formula; space group; system; theory; calculated band gap E_g [eV]; experiment
ordered In0.5Ga0.5N; No. 115; -3% (001) biaxial strain, out-of-plane dimension fixed; HSE06@PBE; 1.4; In0.5Ga0.5N (alloy, wurtzite, P63mc): band gap = 1.75 eV (film, 295 K, optical absorption)